When Zn2LuSbSO5 (space group No. 1) is calculated with DFT (PBEsol) (remark: doubtful), the mean electronic relative permittivity is 5.412 and the long-wavelength refractive index (mean over directions) is 2.326. We ran r2SCAN+D3(BJ) on VMgCaI6 (space group No. 149) and found that its highest zone-centre vibration of the computed cell is 229.0 cm⁻¹, its largest spin moment on one atom is 2.789 μB and its energy of mixing from Mg2VI6 and Ca2VI6 in the P-31m structure is 4.916 meV/atom. We ran DFT-LDA on Fe2CdSiP (space group No. 107) (remark: doubtful: the average over energy may be far from the value at the Fermi level itself, and can even change the other way) and found that its density of states within about 0.2 eV of the Fermi level is 0.812 states/eV per atom. We ran MS0 on SrTa2O6 (space group P4/mmm) and found that its volume is 14 Å³/atom. Measurements on SrTa2O6 (Pnma) find a volume of 13.12 Å³/atom (diffraction). We ran DFT-LDA on SnNb2S6 (space group No. 164) and found that its density of states within about 0.2 eV of the Fermi level is 0.490 states/eV per atom. When PdMoZr2 (space group No. 123) is calculated with revTPSS, the volume is 18 Å³/atom. We ran SG4 on Pb2Se3S (space group No. 6) and found that its formation energy is -0.2 eV/atom. We ran MS1 on In2PAs (space group R3m) (+2% biaxial strain in the (0001) plane) and found that its volume is 28 Å³/atom.